Simulation summary

| formula | symmetry | system | functional | remark | result | observed |
|---|---|---|---|---|---|---|
| In3Al2N3P2 | Cm | - | PET-OMat-S (machine-learned potential) | - | incompressibility 101 GPa | - |
| face-centered cubic Ar | - | - | LDA+SOC | - | computed E_g^dir 8.040 eV | band gap 14.16 eV (limit of the j=3/2 exciton series) |
| VMoF6 | P4/mmm | P4/mmm order with 67% unlike pairs | GGA-PBEsol | doubtful | density of electronic states g(E) within roughly 0.4 eV on either side of the Fermi level 0.434 states/eV per atom; spin polarisation near the Fermi level 95.60 %; maximum local spin moment 2.231 μ_B; ΔE relative to the Fm3̄m configuration 10.90 meV per atom | - |
| AlGaTeSSe | Pc | +1.12% shear strain between [100] and [010] | GGA-PBEsol | doubtful: the result may have an error that comes from the set-up or the analysis | electron effective mass 1.25 m_0 | - |
| CrGaB₂O₆ | R3̄ | - | GGA-PBEsol | - | G_Hill 113.6 GPa; E_Hill 288.0 GPa; elastic stiffness constant C11 441.9 GPa; elastic stiffness constant C12 150.7 GPa; elastic stiffness constant C13 120.5 GPa; elastic stiffness constant C33 263.8 GPa | - |
| CdZnGeSe₄ | I4̄ | biaxial ε_∥ = -4.5%, (001) plane | r²SCAN | - | V/N 24.6 Å3/atom | - |
| Sn₂MgO₃ | Pmn2₁ | +2% (001) biaxial strain, out-of-plane dimension fixed | r2SCANh | - | computed E_g^dir 2.464 eV; median optical excitation energy 5.214 eV | - |
| SrBi₂PbO₆ | R3 | - | r²SCAN | - | ρ_calc 8.218 g/cm^3; avg. NN distance r_NN 2.237 Å; lattice parameter along the a axis 6.103 Å; c lattice constant 15.20 Å; ⟨d_NN⟩ (Pb site, 6-fold coordination) 2.220 Å | - |
| Ca2CuRh3 | R-3m | - | PET-OMat-S (machine-learned potential) | - | formation enthalpy -0.37 eV/atom | - |
| CO2 | P42/mnm | at 2 GPa | PET-MAD-S 1.6+D3(BJ) (machine-learned potential) | - | V/N 12.3 Å3/atom | CO2 (Pa-3) at ambient pressure: volume 14.82 Å³/atom (150 K, diffraction) |
| MoRh₆Ga | P4/mmm | - | LDA | doubtful: it includes the strain energy of another functional's geometry | formation enthalpy -0.32 eV/atom | - |
| Ag2CO3 | P21/m | +2% uniaxial strain along [001] | LDA | doubtful | hole eff. mass (directional harmonic avg.) 1.282 m_0 | - |